DFT results

Crystal, Space group, Functional, Phonon-limited resistivity at 300 K [μΩ cm], experiment
Sc2NiCu, "Fm-3m, cubic", r²SCAN, 16.4, -
ScHfOs2, Fm-3m, r²SCAN, 5.6, -
Mg2Ni9Ge7, "P-3m1, trigonal", r²SCAN, 24.5, -
Mg10N, "C2/m, monoclinic", r²SCAN, 12.0, -
ScMgB4, "P6/mmm, hexagonal", r²SCAN, 10.9, -
ZrIn2, "I41/amd, tetragonal", r²SCAN, 23.8, -
Ti8C6N, Fm-3m, r²SCAN, 28.4, -
rock-salt HfC, Fm-3m, PBEsol, 13.3, resistivity 45 μΩ cm (rock salt)
LiCo3Ni4Si14, R3, PBEsol, 8.2, -
SrCaPt2Cd, "Pnma, orthorhombic", r²SCAN, 36.4, -
HoBeB4, "Cmmm, orthorhombic", r²SCAN, 11.8, -
rock-salt HfN, Fm-3m, r²SCAN, 15.6, "resistivity 33 μΩ cm (295 K, handbook value)"
ScZrZnGa3Al10, "P4mm, tetragonal", r²SCAN, 12.0, -
CaNiCuP2, "I-4m2, tetragonal", r²SCAN, 13.6, -
Sc2Au3Ga5, "Cmc21, orthorhombic", PBEsol, 34.6, -
Li2PtSb, "F-43m, cubic", r²SCAN, 16.6, -